DFT results

MgAl2Te4 in R-3m, temperature: 300 by r2SCAN+rVV10 -> lattice thermal conductivity along [001] at room temperature obtained by solving the BTE with r2SCAN force constants 1.35 W m⁻¹ K⁻¹
rhombohedral AgCuSc₂Te₄ in R3m, temperature: 300 by r2SCAN -> lattice thermal conductivity along [001] at room temperature obtained by solving the BTE with r2SCAN force constants 1.06 W m⁻¹ K⁻¹
β-yttrium pyrosilicate, temperature: 300 by r2SCAN -> lattice thermal conductivity along [001] at room temperature obtained by solving the BTE with r2SCAN force constants 8.87 W m⁻¹ K⁻¹, r2SCAN-calculated κ_ph/CLTE at room temperature 5.14 MW/m; vs experiment: thermal conductivity 5.4 W/(m K) (295 K)
tetragonal K₂ZnV₂O₇ in P4̄2₁m, temperature: 300 by r2SCAN+rVV10 -> lattice thermal conductivity along [001] at room temperature obtained by solving the BTE with r2SCAN force constants 0.67 W m⁻¹ K⁻¹
tetragonal LaAsO₄ (lanthanum arsenate) in I4₁/amd, temperature: 300 by r2SCAN -> lattice thermal conductivity along [001] at room temperature obtained by solving the BTE with r2SCAN force constants 11.71 W m⁻¹ K⁻¹
shandite Co₃InSnS₂, temperature: 300 by r2SCAN -> lattice thermal conductivity along [001] at room temperature obtained by solving the BTE with r2SCAN force constants 3.66 W m⁻¹ K⁻¹
trigonal AlSi₃C₃N in P3m1, temperature: 300 by r2SCAN -> lattice thermal conductivity along [001] at room temperature obtained by solving the BTE with r2SCAN force constants 225.91 W m⁻¹ K⁻¹
trigonal MgSi₉C₉ in P3m1, temperature: 300 by r2SCAN -> lattice thermal conductivity along [001] at room temperature obtained by solving the BTE with r2SCAN force constants 51.16 W m⁻¹ K⁻¹
tetragonal CdInGaSnP₄ in I4̄, temperature: 300 by r2SCAN+rVV10 -> lattice thermal conductivity along [001] at room temperature obtained by solving the BTE with r2SCAN force constants 23.46 W m⁻¹ K⁻¹
tetragonal ordered ZnSe₀.₂S₀.₈ in I4̄, temperature: 300 by r2SCAN -> lattice thermal conductivity along [001] at room temperature obtained by solving the BTE with r2SCAN force constants 22.22 W m⁻¹ K⁻¹
orthorhombic AlS (aluminum monosulfide) in Imm2, temperature: 300 by r2SCAN -> lattice thermal conductivity along [001] at room temperature obtained by solving the BTE with r2SCAN force constants 15.55 W m⁻¹ K⁻¹
cubic LiCuTe in F4̄3m, temperature: 300 by r2SCAN -> lattice thermal conductivity along [001] at room temperature obtained by solving the BTE with r2SCAN force constants 5.12 W m⁻¹ K⁻¹
triclinic GaVO₄ (gallium vanadate) in P1̄, temperature: 300 by r2SCAN -> lattice thermal conductivity along [001] at room temperature obtained by solving the BTE with r2SCAN force constants 4.00 W m⁻¹ K⁻¹
antifluorite magnesium stannide, temperature: 300 by r2SCAN+rVV10 -> lattice thermal conductivity along [001] at room temperature obtained by solving the BTE with r2SCAN force constants 8.64 W m⁻¹ K⁻¹, κ_L enhancement of the isotopically pure crystal over natural abundance at room temperature in r2SCAN with van der Waals interactions 6.5 %; vs experiment: thermal conductivity 9.2 W/(m K) (antifluorite, 300 K)
rhombohedral ZnSiF₆ (zinc fluorosilicate) in R3̄, temperature: 300 by r2SCAN -> lattice thermal conductivity along [001] at room temperature obtained by solving the BTE with r2SCAN force constants 6.12 W m⁻¹ K⁻¹
cubic spinel AgIn₅S₈ in F4̄3m, temperature: 300 by r2SCAN -> lattice thermal conductivity along [001] at room temperature obtained by solving the BTE with r2SCAN force constants 2.29 W m⁻¹ K⁻¹; vs experiment: AgIn5S8 (alloy, Fd-3m): thermal conductivity 2.6 W/(m K) (300 K, absolute steady-state method)